According to DFT (PBEsol), ordered Sn0.5Ge0.5 (R3m, no. 160) ((0001)-plane biaxial strain: +1%) has a lattice parameter along the a axis of 4.355 Å, a length of lattice vector c of 53.37 Å, a ρ of 5.439 g/cm^3, an average nearest-neighbor distance of 2.613 Å, a shortest Sn–neighbor distance in the first coordination shell of 2.648 Å and a d_max from Sn to its first coordination shell of 2.824 Å.
According to DFT (PBEsol), ordered Si0.5Ge0.5 (R-3m, no. 166) has a lattice parameter along the a axis of 3.929 Å, a length of lattice vector c of 19.26 Å, a ρ of 3.898 g/cm^3, an average nearest-neighbor distance of 2.397 Å and a shortest interatomic distance involving Si of 2.387 Å.
According to DFT (PBE), TiTa2Nb2N5 (R3m, no. 160) (remark: doubtful: the k-mesh, or the interpolation on it, may be too coarse) has a lattice parameter along the a axis of 3.084 Å and a length of lattice vector c of 38.49 Å.
At the r2SCAN meta-GGA level, Sr2BiNbO6 (Amm2, no. 38) shows a lattice parameter along the a axis of 7.740 Å, a lattice constant b of 6.126 Å, a length of lattice vector c of 9.722 Å, a ρ of 4.130 g/cm^3 and an average nearest-neighbor distance of 2.027 Å.
At the DFT (PBE) level, Ge15Si (P3m1) (-2.4% biaxial strain in the (0001) plane) shows a lattice parameter along the a axis of 3.961 Å, a length of lattice vector c of 26.84 Å, a ρ of 5.088 g/cm^3, an average nearest-neighbor distance of 2.446 Å, a shortest Si–neighbor distance in the first coordination shell of 2.427 Å and a d_max from Si to its first coordination shell of 2.445 Å.
At the DFT (PBEsol) level, CsTe2O6 (R-3m, no. 166) ((11-20)-plane biaxial strain: +2%) shows a lattice parameter along the a axis of 7.435 Å, a length of lattice vector c of 18.69 Å, a ρ of 5.475 g/cm^3, an average nearest-neighbor distance of 2.101 Å, a shortest O–neighbor distance in the first coordination shell of 1.935 Å and a d_max from O to its first coordination shell of 2.123 Å. Experiment gives unstrained CsTe2O6 (R-3m) a = 7.269, c = 18.303 Å (110 K, diffraction).
At the PBE+D3(BJ) level, 1T-HfS2 (P-3m1, no. 164) shows a lattice parameter along the a axis of 3.598 Å, a length of lattice vector c of 5.759 Å, a ρ of 6.238 g/cm^3 and an average nearest-neighbor distance of 2.536 Å. Experimentally, it has a = 3.635, c = 5.837 Å (octahedral coordination) and a density of 6.03 g/cm³ (hexagonal, theoretical density).
At the DFT (PBEsol) level, ordered Si0.5Ge0.25Sn0.25 (Pmm2, no. 25) (ε_[001] = +1%, uniaxial) shows a lattice parameter along the a axis of 4.043 Å, a lattice constant b of 4.065 Å, a length of lattice vector c of 5.841 Å, a ρ of 4.281 g/cm^3, an average nearest-neighbor distance of 2.451 Å and a shortest Sn–neighbor distance in the first coordination shell of 2.569 Å.
According to DFT-LDA, Te (Pm-3m, no. 221) has a lattice parameter along the a axis of 3.140 Å, a ρ of 6.844 g/cm^3, an average nearest-neighbor distance of 3.140 Å, a shortest Te–neighbor distance in the first coordination shell of 3.140 Å and a d_max from Te to its first coordination shell of 3.140 Å. Measurements on Te (hexagonal-rhombohedral, P3121) find a density of 6.24 g/cm³ (293 K).
At the DFT (PBE) level, RuPt4 (I4/mmm, no. 139) ((001)-plane biaxial strain: +1.5%) shows a lattice parameter along the a axis of 2.809 Å, a length of lattice vector c of 19.54 Å, a ρ of 18.99 g/cm^3, an average nearest-neighbor distance of 2.752 Å, a shortest Pt–neighbor distance in the first coordination shell of 2.715 Å and a d_max from Pt to its first coordination shell of 2.837 Å.
According to DFT (PBE), ordered MgSe0.25Te0.75 (Cm, no. 8) ((001)-plane biaxial strain: -1.5%) has a lattice parameter along the a axis of 16.37 Å, a lattice constant b of 4.450 Å, a length of lattice vector c of 7.879 Å, a ρ of 3.637 g/cm^3, an average nearest-neighbor distance of 2.698 Å and a shortest Se–neighbor distance in the first coordination shell of 2.616 Å.
According to r2SCAN meta-GGA, W2Mo (Cmme, no. 67) ((001)-plane biaxial strain: +3.6%) has a lattice parameter along the a axis of 3.282 Å, a lattice constant b of 4.654 Å, a length of lattice vector c of 13.01 Å, a ρ of 15.49 g/cm^3, an average nearest-neighbor distance of 2.717 Å and a shortest W–neighbor distance in the first coordination shell of 2.715 Å.